DFT results

Calculations on Nb$_5$Mo (P$\bar{3}$m1) with WC yield a volume of 17.3 Å³ per atom. With HSE, we obtain for Co$_6$NiTa$_2$Si$_2$ (P3m1) a calculated band gap of 0.00 eV. With GGA-PBEsol, we obtain for Co$_4$Al$_3$Ge (Pmmm) (-2% uniaxial strain along [001]) a net moment of 0.00 μB per atom. Calculations on Sc$_4$Pt$_3$Zn (P4/mmm) (-1.6% biaxial strain in the (001) plane) with SG4 (remark: doubtful) yield an energy relative to the unstrained cell of 5.959 meV/atom. With GGA-PBEsol, we obtain for L12 Pt$_3$Sn (+1.8% shear strain between [110] and [001]) a density of states within about 0.2 eV of the Fermi level of 0.306 states/eV per atom, a mean Fermi velocity of 3.044 10⁵ m/s, an energy relative to the unstrained cell of 1.142 meV/atom and a shear stress of 1.397 GPa. With LDA, we obtain for SrCuSeF (P4/nmm) (-1.5% biaxial strain in the (001) plane) a calculated smallest direct gap of 1.105 eV. In experiments on SrCuSeF (P4/nmm), the optical gap is 2.8 eV (at an unstated temperature, by optical transmission, on a film). With SG4, we obtain for BaAuSn (P6$_3$/mmc) a volume of 30.6 Å³ per atom. With r²SCAN+D3(BJ), we obtain for C$_{23}$H$_{11}$F$_5$O$_2$S$_2$ (P$\bar{1}$) (at 0.5 GPa) a calculated band gap of 1.77 eV. With PET-OMat-S (machine-learned potential), we obtain for Pt$_5$Cu (P$\bar{6}$m2) an energy of formation of -0.01 eV per atom. With GGA-PBEsol, we obtain for KPF$_6$ (R$\bar{3}$) a hole mass (harmonic mean over directions) of 4.680 m_e. Calculations on CsInCdCl6 (P312) with LDA yield a calculated band gap of 3.62 eV. With r²SCAN, we obtain for CdMg$_3$S$_2$Te$_2$ (R3m) a hole mass (harmonic mean over directions) of 0.375 m_e. Calculations on TiNiAl$_4$ (F222) with HSE yield a calculated band gap of 0.00 eV. Calculations on Co$_3$Mo$_2$Al (P4/mmm) with GGA-PBEsol yield an energy of formation of -0.21 eV per atom. With GGA-PBEsol, we obtain for tetragonal Co2Mn2Y (I4/mmm, No. 139) (remark: not the ground state) a density of states within about 0.2 eV of the Fermi level of 1.346 states/eV per atom, a spin polarisation near the Fermi level of 49.18 % and a largest spin moment on one atom of 2.156 μB. Calculations on PbGaF$_5$ (C2/c) with LDA (remark: doubtful: it includes the strain energy of another functional's geometry) yield an energy of formation of -2.67 eV per atom.